According to r²SCAN, Ti_Pt (next to 6 Se) in PtSSe in P3m1, No. 156 (1/8 substitution) has a calculated widest band gap in the vicinity of the Fermi level of 0.285 eV and a calculated E_LUMO − E_HOMO of 0.285 eV.

According to B3LYP, neutral V_O in quartz-type germanium dioxide (supercell size: 27 atoms) has a calculated widest band gap in the vicinity of the Fermi level of 5.250 eV and a calculated E_LUMO − E_HOMO of 5.250 eV. Experiment gives undoped GeO2 (hexagonal, quartz type, P3121) a band gap of 6.6 eV.

At the mBJ level, Sb_S (next to 4 Zn) in HgZn3S2Se2 in Amm2, No. 38 (dopant: Sb, 25%) shows a calculated widest band gap in the vicinity of the Fermi level of 0.875 eV and a calculated E_LUMO − E_HOMO of 0.000 eV.

According to HSE06, neutral V_Cd in cadmium chloride in R-3m, No. 166 (supercell size: 48 atoms) has a calculated widest band gap in the vicinity of the Fermi level of 4.316 eV, a calculated E_LUMO − E_HOMO of 0.137 eV, a total magnetization of the cell of 2 μ_B and a largest single-site spin moment (m_max) of 0.217 μ_B. Experiment gives undoped CdCl2 (R-3m) a band gap of 6.4 eV (single crystal, near-normal-incidence reflectance).

At the r²SCAN level, neutral V_Ge in GeSi2O6 in C2, No. 5 (supercell size: 36 atoms) shows a calculated widest band gap in the vicinity of the Fermi level of 3.118 eV and a calculated E_LUMO − E_HOMO of 1.489 eV.

According to HSEsol, N substituting for O (site 2 of 4) in SrPbTi2O6 in Pmm2 (8.33% N) (remark: doubtful) has a calculated widest band gap in the vicinity of the Fermi level of 1.242 eV. Measurements on Pb0.5Sr0.5TiO3 (alloy) find an optical gap of 3.55 eV (film).

At the LDA level, a neutral B vacancy in AlBN2 in Cm (32-atom cell) shows a calculated widest band gap in the vicinity of the Fermi level of 2.233 eV and a calculated E_LUMO − E_HOMO of 0.000 eV.

At the WC level, HfO2 in P42/nmc shows a calculated widest band gap in the vicinity of the Fermi level of 4.591 eV and a calculated E_LUMO − E_HOMO of 4.591 eV. Experimentally, HfO2 (phase not stated) has a band gap of 5.68 eV (approximate value).

At the HSE06 level, Ba3Hf2SnO9 in P-3m1, No. 164 shows a calculated widest band gap in the vicinity of the Fermi level of 5.927 eV and a calculated E_LUMO − E_HOMO of 5.927 eV.

According to HSE06, a neutral Li-on-In antisite in chalcopyrite LiInTe2 in I-42d (32-atom cell) has a calculated widest band gap in the vicinity of the Fermi level of 2.108 eV and a calculated E_LUMO − E_HOMO of 0.000 eV. In the lab, undoped LiInTe2 (tetragonal, I-42d) shows a band gap of 1.5 eV (direct).

At the HSE06 level, GeBi2Sb2S7 in P3m1, No. 156 shows a calculated widest band gap in the vicinity of the Fermi level of 0.998 eV and a calculated E_LUMO − E_HOMO of 0.998 eV.

At the B3LYP level, O substituting for P in B2PN in P-4m2 (1 in 8) (remark: doubtful) shows a calculated widest band gap in the vicinity of the Fermi level of 1.490 eV, a total magnetization of the cell of 0.003 μ_B and a largest single-site spin moment (m_max) of 0.001 μ_B.

At the PBEsol level, Ta_Zr in ordered Hf0.5Zr0.5O2 in Pban, No. 50 (1/4 substitution) shows a calculated widest band gap in the vicinity of the Fermi level of 3.575 eV and a calculated E_LUMO − E_HOMO of 0.000 eV.

According to HSE06@PBE, NaGe3P3 in Pmc21, No. 26 has a calculated widest band gap in the vicinity of the Fermi level of 1.719 eV and a calculated E_LUMO − E_HOMO of 1.719 eV. Experiment gives NaGe3P3 (Pmc21) an optical gap of 2.06 eV (at an unstated temperature, by diffuse reflectance).

At the r²SCAN level, a neutral Zr vacancy in ZrO2 in Pca21 (24-atom cell) shows a calculated widest band gap in the vicinity of the Fermi level of 3.435 eV and a calculated E_LUMO − E_HOMO of 0.000 eV. Experiment gives undoped ZrO2 (P21/c) a band gap of 5.5 eV.

At the PBE+D3(BJ) level, Al4TeSeS2 in P3m1, No. 156 shows a calculated widest band gap in the vicinity of the Fermi level of 0.321 eV and a calculated E_LUMO − E_HOMO of 0.321 eV.

At the PBE0@PBE level, neutral Zr_I in a sheet of ZrPI (supercell size: 36 atoms) (remark: doubtful) shows a calculated widest band gap in the vicinity of the Fermi level of 1.269 eV.

At the PBE level, neutral As_P (site 1 of 3) in GaAl3P3As in Pmm2, No. 25 (supercell size: 32 atoms) (remark: doubtful) shows a calculated widest band gap in the vicinity of the Fermi level of 1.445 eV.

At the HSE06@PBE level, neutral V_Al in aluminum nitride in F-43m, No. 216 (supercell size: 32 atoms) shows a calculated widest band gap in the vicinity of the Fermi level of 2.362 eV, a calculated E_LUMO − E_HOMO of 1.230 eV, a total magnetization of the cell of 3 μ_B and a largest single-site spin moment (m_max) of 0.223 μ_B. Measurements on undoped AlN (zincblende, F-43m) find a band gap of 5.4 eV (0 K).

At the PBE level, neutral V_N (next to 3 Sn) in ordered Sn1.5Ge1.5N4 in R3, No. 146 (supercell size: 28 atoms) shows a calculated widest band gap in the vicinity of the Fermi level of 0.944 eV and a calculated E_LUMO − E_HOMO of 0.000 eV.

According to HSE06, N_O (6-fold site) in A-type yttrium oxide (dopant: N, 5.56%) has a calculated widest band gap in the vicinity of the Fermi level of 2.594 eV, a calculated E_LUMO − E_HOMO of 2.042 eV, a total magnetization of the cell of 1 μ_B and a largest single-site spin moment (m_max) of 0.555 μ_B. Measurements on undoped Y2O3 (Ia-3) find a band gap of 5.5 eV.

According to r²SCAN+rVV10, neutral O_i in Zr2SiGeO8 in I-4, No. 82 (supercell size: 24 atoms) has a calculated widest band gap in the vicinity of the Fermi level of 4.476 eV and a calculated E_LUMO − E_HOMO of 4.476 eV.

At the LDA level, Mg3CdS4 in R3m (under -1.5% of biaxial strain in the (111) plane) shows a calculated widest band gap in the vicinity of the Fermi level of 2.489 eV and a calculated E_LUMO − E_HOMO of 2.489 eV.

According to PBEsol, neutral O_i in trigonal selenium in P3221, No. 154 (supercell size: 27 atoms) has a calculated widest band gap in the vicinity of the Fermi level of 0.356 eV and a calculated E_LUMO − E_HOMO of 0.356 eV. Experimentally, undoped Se (gray, helical chains, P3121) has a band gap of 1.84 eV.

At the PBEsol level, neutral V_O (next to 3 Sn) in ordered Sn0.75Si0.25O2 in Cmmm, No. 65 (supercell size: 24 atoms) shows a calculated widest band gap in the vicinity of the Fermi level of 1.480 eV and a calculated E_LUMO − E_HOMO of 1.480 eV.

At the PBE level, Mg2ZnO3 in Immm, No. 71 shows a calculated widest band gap in the vicinity of the Fermi level of 2.670 eV and a calculated E_LUMO − E_HOMO of 2.670 eV.

According to r²SCANh, Cd2HgTe3 in I-4m2, No. 119 has a calculated widest band gap in the vicinity of the Fermi level of 1.185 eV and a calculated E_LUMO − E_HOMO of 1.185 eV.

At the HSE06 level, ordered Ga0.25Al0.75N in P-43m, No. 215 shows a calculated widest band gap in the vicinity of the Fermi level of 4.642 eV and a calculated E_LUMO − E_HOMO of 4.642 eV. In experiments on Ga0.25Al0.75N (alloy, wurtzite, P63mc), the band gap is 5.25 eV (film, 300 K, deep-UV photoluminescence).

At the PBE level, neutral Mg_Si in Mg2SnSiN4 in I-4, No. 82 (supercell size: 40 atoms) shows a calculated widest band gap in the vicinity of the Fermi level of 2.000 eV and a calculated E_LUMO − E_HOMO of 0.000 eV.

According to HSE06@PBE, neutral V_Br in KNaBr2F8 in I422, No. 97 (supercell size: 24 atoms) (remark: doubtful) has a calculated widest band gap in the vicinity of the Fermi level of 2.546 eV.

According to LDA, neutral V_Mg in MgPbI4 in P-3m1, No. 164 (supercell size: 24 atoms) (remark: doubtful: the moment doesn't fit the electron count, so bands are partly filled on this k-mesh) has a calculated widest band gap in the vicinity of the Fermi level of 2.244 eV and a calculated E_LUMO − E_HOMO of 0.000 eV.

At the PBEsol level, Li2PNO6 in R32, No. 155 shows a calculated widest band gap in the vicinity of the Fermi level of 2.635 eV and a calculated E_LUMO − E_HOMO of 2.635 eV.